compound & symmetry & case & functional & remark & result & experimental value \\
\hline
tetragonal PtAlCu$_{2}$ & #119 & - & r²SCAN & - & resistivity times mean free path, ρλ (mean over directions) 9.134 10⁻¹⁶ Ω m²; resistivity times mean free path, ρλ (in the basal plane) 11.02 10⁻¹⁶ Ω m²; resistivity times mean free path, ρλ (along c) 6.805 10⁻¹⁶ Ω m²; Poisson's ratio (Hill average) 0.362; longitudinal speed of sound in a polycrystal 4.805 km/s; transverse speed of sound in a polycrystal 2.232 km/s & - \\
gamma-magnesium silver antimonide & - & - & PET-OMAD-S (machine-learned potential) & - & bulk modulus 62 GPa & - \\
hexagonal Ti$_{2}$Ga & #194 & - & LDA & - & density of states within about 0.2 eV of the Fermi level 1.112 states/eV per atom & - \\
orthorhombic AlCu$_{3}$ & #47 & same cell size and shape as NiCu$_{3}$ & PBEsol & doubtful & mean Fermi velocity 9.722 10⁵ m/s & - \\
hexagonal ZnPt & #187 & same cell size and shape as LiPt & r²SCAN & - & density of states within about 0.2 eV of the Fermi level 0.481 states/eV per atom; mean Fermi velocity 7.452 10⁵ m/s; Drude plasma energy (mean over directions) 8.278 eV; Drude plasma energy (in the basal plane) 7.582 eV; Drude plasma energy (along c) 9.519 eV; resistivity times mean free path, ρλ (mean over directions) 6.880 10⁻¹⁶ Ω m² & - \\
rhombohedral HfSiC$_{2}$ & #160 & +1% equibiaxial strain in (0001) & PBEsol & - & elastic constant C11 274.6 GPa; elastic constant C12 88.45 GPa; elastic constant C13 97.03 GPa; elastic constant C33 357.8 GPa; elastic constant C44 -2.67 GPa & - \\
half-Heusler ScNiSb & - & biaxially strained by +1% in the (111) plane, cell otherwise fixed & AM05 & - & calculated smallest direct gap 1.290 eV & - \\
2H-copper aluminum dioxide & - & - & PBEsol & - & calculated smallest direct gap 2.533 eV & - \\
half-Heusler TiPtSn & #216 & - & PBEsol & - & Poisson's ratio (Hill average) 0.324; longitudinal speed of sound in a polycrystal 4.756 km/s; transverse speed of sound in a polycrystal 2.429 km/s; elastic Debye temperature 301.4 K & - \\
trigonal GaBP$_{2}$ & #156 & +2% equibiaxial strain in (0001) & PBE & - & calculated smallest direct gap 0.834 eV & - \\
rhombohedral CaHgO$_{2}$ & #166 & - & PBEsol & - & static dielectric constant 8 & - \\
hcp Mg & P63/mmc & -1.5% biaxial strain in the (0001) plane & PET-OMAD-S (machine-learned potential) & - & volume 22 Å³ per atom & unstrained Mg (P63/mmc): volume = 23.24 Å³/atom (diffraction) \\
cubic CuAg$_{3}$I$_{4}$ & #215 & - & PBEsol & - & volume 32 Å³ per atom & - \\
alpha-quartz silicon(IV) oxide & #152 & +3% equibiaxial strain in (0001) & non-SCC DFTB (tight binding) & - & energy relative to the unstrained cell 4.988 meV/atom; mean in-plane stress, positive in tension 2.036 GPa & - \\
wurtzite aluminium antimonide & #186 & - & PBEsol+D3(BJ) & - & volume 28 Å³ per atom & AlSb (F-43m): volume = 28.86 Å³/atom (diffraction) \\
TiSiC2 & P-4m2 & - & PBEsol & - & elastic constant C13 138.7 GPa; elastic constant C33 301.1 GPa; elastic constant C44 47.06 GPa; Poisson's ratio (Hill average) 0.364; longitudinal speed of sound in a polycrystal 8.627 km/s; transverse speed of sound in a polycrystal 3.993 km/s & - \\
CsCl-type RhIn & #221 & - & PBEsol & - & volume 16 Å³ per atom & volume = 16.32 Å³/atom (diffraction) \\
rock-salt BaS & Fm-3m & - & PBE & - & Poisson's ratio (Hill average) 0.255; longitudinal speed of sound in a polycrystal 4.205 km/s; transverse speed of sound in a polycrystal 2.410 km/s; elastic Debye temperature 247.6 K & - \\
trigonal InAl$_{2}$PAs$_{2}$ & #156 & - & PET-OMat-S (machine-learned potential) & - & mean lattice thermal conductivity at 300 K 16.42 W/(m K); lattice thermal conductivity across the c axis at 300 K 19.49 W/(m K); lattice thermal conductivity along the c axis at 300 K 10.28 W/(m K); mean lattice thermal conductivity at 300 K with a single isotope of each element 16.43 W/(m K) & - \\
bcc elemental potassium & - & +2% uniaxial strain parallel to [110] & PBE+D4 & - & density of states within about 0.2 eV of the Fermi level 0.731 states/eV per atom; mean Fermi velocity 8.367 10⁵ m/s; energy relative to the unstrained cell -0.589 meV/atom; uniaxial stress, positive in tension -0.006 GPa & - \\
zinc-blende gallium monophosphide & #216 & biaxially strained by +2.4% in the (001) plane, cell otherwise fixed & LDA & doubtful & mean electron effective mass 0.08 electron masses & unstrained GaP (F-43m): electron mass = 0.35 m_e (298 K) \\
B2 PdCu & #221 & ε = +2% along [110], all other strain components zero & LDA & doubtful & density of states within about 0.2 eV of the Fermi level 0.704 states/eV per atom & - \\
tetragonal TiTaGe$_{2}$ & #99 & - & PET-MAD-S 1.6 (machine-learned potential) & - & elastic constant C44 22.74 GPa; Poisson's ratio (Hill average) 0.310; longitudinal speed of sound in a polycrystal 4.649 km/s; transverse speed of sound in a polycrystal 2.439 km/s; elastic Debye temperature 318.3 K & - \\
otavite (cadmium(II) carbonate) & #167 & +1.5% uniaxial strain parallel to [0001] & PBEsol & - & lowest optical phonon at the zone centre (negative if imaginary) 89.34 cm⁻¹; mean lattice thermal conductivity at 300 K 3.816 W/(m K); lattice thermal conductivity along the c axis at 300 K 3.644 W/(m K); mean lattice thermal conductivity at 300 K with a single isotope of each element 3.853 W/(m K) & - \\
trigonal YScGaN$_{3}$ & #156 & same cell size and shape as YScInN$_{3}$ & PBEsol & - & mean electron effective mass 0.38 electron masses & - \\
PtAl2 & P-3m1 & - & r²SCAN & - & volume 15 Å³ per atom & PtAl2 (Fm-3m): volume = 17.20 Å³/atom (diffraction) \\
tetragonal TiTaMoAl & #99 & - & LDA+SOC & doubtful & mean Fermi velocity 2.738 10⁵ m/s & - \\
InGaN2 & R3m & +1.2% uniaxial strain along [0001] & LDA & - & energy relative to the unstrained cell 1.716 meV/atom; uniaxial stress, positive in tension 3.440 GPa & - \\
trigonal CaSn$_{2}$Ge$_{2}$ & #164 & - & PBEsol & without LO-TO splitting & highest zone-center phonon frequency 163 cm⁻¹ & - \\
rhombohedral ordered Li$_{2}$Se$_{0.5}$S$_{0.5}$ & #166 & 1/1 superlattice & HSE06@PBE & - & calculated band gap 3.8 eV & - \\
cubic AuGa$_{2}$ & #225 & under 10 GPa pressure & WC & - & volume 17 Å³ per atom & AuGa2 (Fm-3m) at ambient pressure: volume = 18.57 Å³/atom (diffraction) \\
BN & F-43m & - & PW91 & - & mean electron effective mass 0.39 electron masses & - \\